Calculated properties

[GGA-PBEsol] defect chalcopyrite ZnIn₂Se₄: theoretical density = 5.483 g/cm^3, average nearest-neighbor distance ⟨dNN⟩ = 2.501 Å, lattice parameter a = 5.676 Å, c-axis lattice parameter = 11.48 Å, mean bond length between the Se site and its 3 nearest neighbours = 2.556 Å; vs measured: density 5.44 g/cm³ (defect chalcopyrite), a = 5.71 Å
[GGA-PBE] HfO2 (P42/nmc) (remark: doubtful: it includes the strain energy of another functional's geometry): relative energy (fluorite-type polymorph taken as zero) = -34.02 meV per atom
[GGA-PBEsol] Ga₄NSb₃ (P4̄m2, tetragonal): volume = 23 A^3/atom
[GGA-PBEsol] Rh (Fm3̄m, cubic): density of states within about 0.2 eV of the Fermi energy = 1.266 states/eV per atom, average Fermi velocity = 6.215 10⁵ m/s, G_VRH = 174.9 GPa, aggregate Young's modulus Y (VRH) = 438.5 GPa, second-order elastic constant C11 = 471.7 GPa, second-order elastic constant C12 = 208.4 GPa; vs measured: shear modulus 147.1 GPa (fcc), Young's modulus 379 GPa (fcc), C11 413 GPa (single crystal), C12 194 GPa (fcc, 300 K)
[GGA-PBE] Sc₃BTl (Pm3̄m, cubic): density of states within about 0.2 eV of the Fermi energy = 0.902 states/eV per atom
[GFN1-xTB (tight binding)] SiGe₃C₄ (P4̄3m, cubic), uniaxial [001] strain of +2%, laterally clamped: E(ε) − E(0) = 4.226 meV per atom, uniaxial stress (+ tensile, − compressive) = 5.561 GPa
[MACE-MPA-0 (machine-learned potential)] wurtzite CdSe (P63mc): volume = 30 A^3/atom; vs measured: volume 28.05 Å³/atom (diffraction)
[r²SCAN+rVV10] GaBN2 (P-6m2): volume = 13 A^3/atom
[HSE] NaKMnF₄ (I4mm, tetragonal): largest single-site spin moment (m_max) = 4.628 μB
[r²SCAN] SrCaHfZrO₆ (F4̄3m, cubic): effective mass of electrons = 0.52 m_0
[GGA-PBEsol] Li2TaNbO6 (R-3), +0.8% biaxial strain in the (0001) plane: orientationally averaged effective hole mass (harmonic average) = 1.712 m_0, E(ε) − E(0) = 0.799 meV per atom, average of the two in-plane principal stresses (tension taken as positive) = 1.929 GPa
[HSEsol] ScBiAl₂O₆ (P3̄m1, trigonal): calculated lowest direct bandgap = 3.607 eV
[SevenNet-l3i5 (machine-learned potential)] CuNbO₃ (R3̄c, rhombohedral), -2% uniaxial deformation along [112̄0]: E(ε) − E(0) = 1.852 meV per atom, uniaxial stress (+ tensile, − compressive) = -2.543 GPa
[GGA-PBE] Zr2Nb3N5 (R-3m), on the lattice of Ru2Nb3N5: density of states within about 0.2 eV of the Fermi energy = 0.393 states/eV per atom
[r²SCAN] B1-MoN (Fm-3m): volume = 10 A^3/atom; vs measured: MoN (P63mc): volume 10.01 Å³/atom (diffraction)
[GGA-PBE] AuSbS₂ (C2/m, monoclinic): volume = 22 A^3/atom
[r²SCAN] Na₃FeTi₇O₁₇ (Cm, monoclinic): largest single-site spin moment (m_max) = 4.120 μB
[SCAN] PtCoSi₄ (R3̄m, rhombohedral) (remark: doubtful: it includes the strain energy of another functional's geometry): ΔHf = -0.5 eV atom⁻¹
[GGA-PBE] RuCoPd₂Si₈ (P2/m, monoclinic), at 2.5 gigapascals: lattice parameter a = 6.933 Å, lattice constant b = 3.889 Å, c-axis lattice parameter = 7.031 Å, theoretical density = 5.582 g/cm^3, average nearest-neighbor distance ⟨dNN⟩ = 2.361 Å
[GGA-PBEsol] CoPdSi₄ (I4₁/amd, tetragonal): density of states within about 0.4 eV of the Fermi energy = 0.214 states/eV per atom
[vdW-DF] Fe₂Co₂PtNi (Amm2, orthorhombic), +2% (001) biaxial strain: net spin moment = 1.7 μB per atom
[GGA-PBE] SiO₂ (C222₁, orthorhombic), +2% (001) biaxial strain: volume = 16 A^3/atom; vs measured: unstrained SiO2 (C2221): volume 15.08 Å³/atom (diffraction)
[PBEsol0] MgZnO₂ (P4̄m2, tetragonal): calculated lowest direct bandgap = 4.419 eV; vs measured: MgZnO2 (alloy, P63mc): band gap 4.5 eV (film)
[PET-OMat-S (machine-learned potential)] Ni₃Ag₃GaBi (Pmm2, orthorhombic), at 2.5 gigapascals: volume = 17 A^3/atom